DFT results

Calculations on Cs4CdAsP (space group R3m) with PBEsol yield a ΔHf of -0.4 eV/atom.
Calculations on rock-salt LaTe (space group Fm-3m) with rVV10 (remark: without LO-TO splitting) yield a highest Γ-point phonon frequency of 145 1/cm.
With rigid-ion Morse (force field), we obtain for α-quartz SiO2 (space group P3221) a mean atomic volume of 13 Å3/atom. Experiment gives SiO2 (P3221) a volume of 12.58 Å³/atom (diffraction).
With PBE, we obtain for Hf5Al2C3 (space group R-3m) (+1.5% equibiaxial strain in (0001), other strain components zero) a density of states within about 0.2 eV of the Fermi energy of 0.266 states/eV per atom, an E_strain of 7.923 meV/atom and a mean biaxial stress (tension positive) of 5.514 GPa.
Calculations on orthorhombic copper germanium selenide (space group Imm2) with PBE+D3 yield a density of states within about 0.2 eV of the Fermi energy of 0.148 states/eV per atom.
Calculations on ordered Ga0.75Al0.25N (space group P3m1) (+1.6% strain along [0001], no Poisson relaxation) with PET-OMAD-S (machine-learned potential) yield an E_strain of 3.113 meV/atom and a tension-positive uniaxial stress of 5.611 GPa.
Calculations on ordered Ga0.25Al0.75As (space group Amm2) (-2.4% (100) biaxial strain) with GFN1-xTB (tight binding) yield a lowest q = 0 optical phonon frequency ν_opt (minus sign if imaginary) of 29.15 1/cm.
Calculations on InGaSe3 (space group P6_3/mmc) (in the InGaS3 lattice) with WC yield a calculated energy band gap of 0.0 eV.
With PBE, we obtain for MnZnF4 (space group I4_1/a) (remark: not the ground state) a ΔHf of -2.3 eV/atom.
Calculations on Sb2Te3 (space group R-3m) (-1% biaxial strain in the (0001) plane) with CHGNet 0.3.0+D3(BJ) (machine-learned potential) yield a mean atomic volume of 31 Å3/atom. Experimentally, unstrained Sb2Te3 (R-3m) has a volume of 31.97 Å³/atom (302 K, diffraction).
With HSE06@PBE, we obtain for zinc-blende AlAs (space group F-43m) (at 4 GPa) a calculated smallest direct gap of 3.004 eV. Experiment gives AlAs (zincblende, F-43m) at ambient pressure a smallest direct gap of 3.02 eV (300 K, earlier measurement quoted from literature).
With CHGNet 0.3.0 (machine-learned potential), we obtain for NaCl-type mercury(II) sulfide a mean atomic volume of 22 Å3/atom. Measurements on HgS (F-43m) find a volume of 25.05 Å³/atom (diffraction).
With PBEsol, we obtain for MnCoNi2 (space group Pmmm) (-0.8% biaxial strain in the (001) plane) (remark: not the ground state) a mean atomic volume of 11 Å3/atom.
Calculations on HfTa (space group P4/mmm) with PBE (remark: without LO-TO splitting) yield a highest Γ-point phonon frequency of 95 1/cm.
Calculations on Co3NiSi8 (space group C2/m) (+1% (001) biaxial strain) with GFN1-xTB (tight binding) yield an E_strain of 1.379 meV/atom and a mean biaxial stress (tension positive) of 1.539 GPa.
With optB88-vdW, we obtain for Cu3In2AlO6 (space group C2/m) (+1% axial strain in the [100] direction) an E_strain of 0.875 meV/atom and a tension-positive uniaxial stress of 2.209 GPa.
With SevenNet-l3i5 (machine-learned potential), we obtain for c-boron monophosphide an empirical-model Hv of 8.243 GPa, an isotropic aggregate VP of 8.443 km s⁻¹, an isotropic aggregate VS of 4.298 km s⁻¹ and a Debye temperature ΘD from the average sound velocity of 630.9 K. Experimentally, it has a Vickers hardness of 28 GPa (polycrystal, load 10 N, Vickers microhardness) and a Debye temperature of 985 K.
With WC, we obtain for MnFe2Pt2Ni7 (space group Pmmm) a density of states within about 0.4 eV of the Fermi energy of 0.890 states/eV per atom, a spin polarization near the Fermi level of -33.18 % and a maximum spin magnetic moment on a single atom of 3.459 μ_B.
With r2SCAN+rVV10, we obtain for PbHg5S2Se4 (space group Cm) (remark: doubtful: it includes the strain energy of another functional's geometry) a ΔHf of -0.2 eV/atom.
Calculations on cadmium silicon diarsenide (space group P3m1) (pressurized to 1 GPa) with LDA yield a volumetric change of -1.588 %.
Calculations on RuFe3C4 (space group R3) (+1.12% shear strain between [11-20] and [1-100]) with PBEsol yield an E_strain of 0.479 meV/atom and a shearing stress (τ) of 1.548 GPa.
Calculations on Al3As2Sb (space group P3m1) with PBEsol yield a calculated smallest direct gap of 0.647 eV.
Calculations on Cs2CuScCl6 (space group P-3m1) (-1.5% biaxial strain in the (11-20) plane, other dimensions held) with SevenNet-l3i5 (machine-learned potential) yield an E_strain of 0.945 meV/atom and a mean biaxial stress (tension positive) of -0.720 GPa.
Calculations on cadmium monosulfide (space group P6_3mc) with r2SCAN+D3(BJ) yield a lowest q = 0 optical phonon frequency ν_opt (minus sign if imaginary) of 24.81 1/cm, an average ε∞ of 5.460 and a static refractive index n(0) averaged over directions of 2.337. In the lab, CdS (wurtzite, P63mc) shows an electronic permittivity of 5.2 (averaged) and a refractive index of 2.529.